First-principles data

AuBiIn (F-43m); RPBE; calculated band-gap energy 0.00 eV
TiMoN2 (P4/mmm); HSEsol; calculated band-gap energy 0.00 eV
iron trigallide (P4_2/mnm), +1.2% biaxial strain in the (001) plane; PBE0; calculated band-gap energy 1.55 eV
AlN (P63/mmc), started as NiAs type; PBE0@PBE; calculated band-gap energy 6.90 eV; vs experiment: AlN (phase not stated): band gap 6.2 eV (298 K, second group's measurement, ±0.1 eV, optical absorption)
cesium manganese trichloride (R-3m); WC (remark: not the ground state); calculated band-gap energy 0.99 eV
W2As3 (C2/m); PBE; calculated band-gap energy 0.00 eV; vs experiment: band gap 0 eV (metallic, no gap)
K2AgI3 (P-3m1); PBE0; calculated band-gap energy 4.05 eV
HfZrGe2O8 (C2/m), +1% uniaxial strain along [010]; r2SCAN; calculated band-gap energy 1.88 eV
Al2O3 (R-3); r2SCAN; calculated band-gap energy 6.78 eV; vs experiment: Al2O3 (phase not stated): band gap 9.0 eV (bulk)
4H-tin(IV) sulfide; optB88-vdW; calculated band-gap energy 0.69 eV; vs experiment: band gap 2.22 eV (4-layer polytype, optical absorption)
ordered In0.75Ga0.25As0.5Sb0.5 (Cm), +2.4% biaxial strain in the (010) plane, other dimensions held; LDA; calculated band-gap energy 0.00 eV
lead titanium oxide (Pm-3m), on the lattice of CaTiO3; PBE; calculated band-gap energy 1.59 eV
titanium monosilicide (Cmmm), +2.4% biaxial strain in the (100) plane, other dimensions held; PBEsol; calculated band-gap energy 0.00 eV; vs experiment: unstrained TiSi (Pnma): band gap 0 eV (metallic, no gap)
delafossite palladium cobalt oxide (R-3m); PBEsol; calculated band-gap energy 0.00 eV; vs experiment: band gap 0 eV (a metal, no gap)
BaSrFeBiO6 (F-43m), at 6 GPa; optB86b-vdW (remark: not the ground state); calculated band-gap energy 0.00 eV
ZrWGe4 (P2), +1.5% biaxial strain in the (001) plane; optB88-vdW; calculated band-gap energy 0.00 eV
TaSn2Se6 (P-3m1), +3% biaxial strain in the (0001) plane; LDA; calculated band-gap energy 0.00 eV
Si2GeN4 (P2_1/m), -2% uniaxial strain along [010]; PBE; calculated band-gap energy 3.73 eV
La2NiAl8 (P4/mmm), +3.38% shear strain between [001] and [110]; MS2; calculated band-gap energy 0.00 eV
MoSi2-type Ti2Pd; PBE; calculated band-gap energy 0.00 eV
RuNi2Pb (Fm-3m); PBEsol; calculated band-gap energy 0.00 eV
ordered Hf0.5Ti0.5SiO4 (I-4m2), on the lattice of HfZrSi2O8; PBEsol; calculated band-gap energy 2.38 eV
ordered PbHf0.5Ti0.5O3 (Fm-3m), +1.5% biaxial strain in the (001) plane; PBEsol0 (remark: doubtful: the step to a band edge, which was taken from another method's bands, may not hold here); calculated band-gap energy 4.53 eV
Cd2Na (P6_3/mmc), at 6 GPa; r2SCAN; calculated band-gap energy 0.00 eV